Simulation summary

NaHgI3 [C2/m] by HSE06 -> computed band-gap energy 2.5 eV
MnP-type PtGe [Pnma] by PBEsol -> mean atomic volume 16 A^3/atom [measured: volume 16.14 Å³/atom (diffraction)]
MnNi [Pmmn] by HSE06 -> mean atomic volume 10 A^3/atom [measured: MnNi (P4/mmm): volume 11.89 Å³/atom (diffraction)]
ordered AlAs0.5Sb0.5 [R3m], uniaxial [11-20] strain of -1% by PBEsol (remark: without LO-TO splitting) -> highest phonon wavenumber at q = 0 (without LO–TO splitting) 357 cm-1
ScGa4AlSb6 [P3m1] by PBEsol (remark: doubtful: the cell is unstable against strain in DFT) -> elastic constant C11 79.64 GPa, elastic constant C12 36.75 GPa, elastic constant C13 29.28 GPa, elastic constant C33 99.88 GPa, elastic constant C44 -26.72 GPa
KMgBiCl6 [P312] by PBEsol -> mean atomic volume 30 A^3/atom
Li2N3Br [P4/mbm] by PBEsol (remark: without LO-TO splitting) -> highest phonon wavenumber at q = 0 (without LO–TO splitting) 2255 cm-1
Ta2NiSi2 [Immm] by PBEsol+DMFT -> computed band-gap energy 0.0 eV
Bi2O2Te [I4/mmm] by PET-OMAD-S (machine-learned potential) -> mean atomic volume 20 A^3/atom
Ca3GaN [Pm-3m] by r2SCAN -> ΔH_f -0.7 eV/atom
AgCuAl2Te4 [I-4] by HSE06 -> computed band-gap energy 2.1 eV
Rb2PdF5 [P4/mmm], +2.4% biaxial strain in the (100) plane by HSE06 -> electronic DOS in a window of about ±0.2 eV centered on the Fermi energy 0.058 states/eV per atom, E_strained − E_unstrained 5.107 meV atom⁻¹, mean biaxial stress (tension positive) 1.597 GPa
GaAl2BN4 [Pm] by HSE06 -> ΔH_f -1.0 eV/atom
ordered AlP0.6As0.4 [Imm2] by HSE06 -> computed minimum direct energy gap 2.174 eV, harmonic mean of the directional hole effective masses 0.353 m0
LaFeGe [I41md] by r2SCAN (remark: not the ground state) -> mass density 6.500 g/cm³, mean NN distance 2.710 Å, cell parameter a 4.299 Å, unit cell dimension c 14.78 Å, mean Fe-site bond distance (CN = 3) 2.473 Å
Ga5Al2PAs6 [R3m] by r2SCAN -> mean atomic volume 22 A^3/atom